crystal  space group  measured  functional  result
rhombohedral Tl3SO3F3  R3  -  r²SCAN  mass per unit volume 5.582 g/cc; average nearest-neighbour interatomic distance 2.050 Å; cell parameter a 6.335 Å; lattice parameter c 19.26 Å; average nearest-neighbor distance at the 6-coordinate S site 2.404 Å
trigonal Ti3Ru4Ni2Al3  P3m1  -  PET-OMat-S (machine-learned potential)  formation enthalpy -0.74 eV/atom
tetragonal Ca2MgNi4Al3  P-4m2  -  SCAN  density of states N(E) averaged over approximately E_F ± 0.2 eV 0.553 states/eV per atom
KNbS2  P-6m2  KNbS2 (P63/mmc): volume = 19.65 Å³/atom (diffraction)  PET-OMat-S (machine-learned potential)  atomic volume 20.6 Å3/atom